DFT results

Ta2NbVSi2 (P3m1) by GGA-PBE → energy of formation 0.0 eV/atom
In2Ga2SSe3 (P3m1), -3% biaxial strain in the (0001) plane, other dimensions held by HSE06 → computed smallest direct gap 1.897 eV
CdZnSeS (Pmm2) by GGA-PBE → computed smallest direct gap 0.881 eV; vs experimental value: Cd0.5Zn0.5S0.5Se0.5 (wurtzite, P63mc): band gap 2.45 eV (film, 300 K, optical transmission)
cubic SrTiO3 (Pm-3m) by LDA (VWN) (remark: doubtful) → hole mass (harmonic mean over directions) 1.090 m_e
LiRhAl2 (Fm-3m), on the lattice of LiRhGa2 by MS2 → density of states within about 0.2 eV of the Fermi level 0.369 states/eV per atom, mean Fermi velocity 8.245 10⁵ m/s
GeSi13 (R3) by GGA-PBEsol → mean electron mass 0.26 m_e
LaScO3 (P3m1) by GGA-PBEsol (remark: doubtful) → mean distance to the nearest neighbour 2.180 Å, mean distance from the Sc site to its 4 nearest neighbours 2.098 Å
RuFe3Si4 (R3), (0001) plane strained biaxially by -1% by GGA-PBE → volume 11 Å³/atom